Simulation summary

[an estimate of Ce³⁺'s light (PBEsol ΔSCF and a learned potential's force constants, scaled to measurement)] SrF2 (Pnma): estimated Eem (Ce³⁺, 5d→4f) = 4.40 eV
[an estimate of Ce³⁺'s light (PBEsol ΔSCF and a learned potential's force constants, scaled to measurement)] M-type LuTaO₄ (C2/c): estimated Eem (Ce³⁺, 5d→4f) = 2.70 eV